Computed values

orthorhombic Ga2Sr2S5 (Pbca, #61) was studied in r²SCAN+rVV10, where its formation enthalpy equals -1.63 eV/atom.
Within hybrid DFT (HSE06), MgCdSeS (P3m1) is found to have a calculated smallest valence-to-conduction band separation at the same k-point of 2.42 eV.
Within r²SCAN+rVV10, hexagonal octalithium silicate (Li8SiO6) (P6_3cm, #185) is found to have a G-modulus of 63 GPa and an elastic modulus (E) of 151 GPa.
Experimentally, CaAl2O4 (P21/c) has a volume of 12.76 Å³/atom (diffraction). CF-type monocalcium aluminate was studied in r²SCAN0, where its atomic volume equals 9.2 Å3/atom.
Within r²SCAN, of the electrons alone, at long wavelengths, orthorhombic Zn2MgO3 (Imm2, #44) is found to have a birefringence of 0.021 and a refractive index n of 1.923.
The (0 2 1) facet of orthorhombic Ir5Mn3 (Cmmm, #65) was studied in DFT (r2SCAN), where its surface energy γ equals 2.65 J m⁻².
tetragonal LaBa4O5 (I4, #79) was studied in DFT (r2SCAN), where its atomic volume equals 20.3 Å3/atom.
The (11-20) facet of trigonal AuRu2Sc3 (P-3m1, #164) was studied in DFT (r2SCAN), where its surface energy γ equals 1.81 J m⁻².
TaMo2 (Fd-3m) was studied in Eliashberg theory (on r²SCAN's linear response, with PBEsol's spin-orbit correction), where its Sommerfeld coefficient γ (r2SCAN, SOC-corrected where applicable) equals 19.11 mJ/(mol K²), its Tc (anisotropic Eliashberg, r2SCAN, any SOC correction included) equals 15.2 K, its electron-phonon interaction constant λ equals 1.18, its superconducting transition temperature from isotropic Eliashberg theory equals 14.5 K, its superconducting gap variation across the Fermi surface (r2SCAN, SOC-corrected where applicable) equals 36 % and its London magnetic penetration depth of the defect-free crystal (r2SCAN plus any SOC correction) equals 78 nm.
tetragonal Nb3Te2 (I4/mmm, #139) was studied in r²SCAN+rVV10, quasi-harmonic to first order, where its r2SCAN-calculated mean Grüneisen constant at 300 K equals 0.79.
Within DFT (r2SCAN), monoclinic GaCdAgS3 (Cm, #8) is found to have a r2SCAN-BTE phonon thermal conductivity at 300 K, maximised over all directions of 1.96 W/m·K.
tetragonal SnZn2Se4 (I-42m, #121) was studied in r²SCAN+rVV10, where its lattice thermal conductivity κa at 300 K from r2SCAN BTE calculations equals 4.90 W/m·K, its κ_lat,b (300 K, BTE, r2SCAN) equals 4.90 W/m·K, its lattice thermal conductivity κL in the c direction at 300 K from the phonon BTE with the r2SCAN functional equals 7.16 W/m·K, its phonon mean free path at 50% cumulative lattice thermal conductivity at 300 K (BTE, r2SCAN) equals 73.2 nm, its isotropic average of the lattice thermal conductivity tensor at 300 K without isotopic disorder (phonon Boltzmann equation, r2SCAN meta-GGA) equals 5.81 W/m·K and its four-phonon (4ph) share of scattering among the phonons responsible for heat transport at 300 K from the Peierls–Boltzmann equation in r2SCAN equals 9.6 %.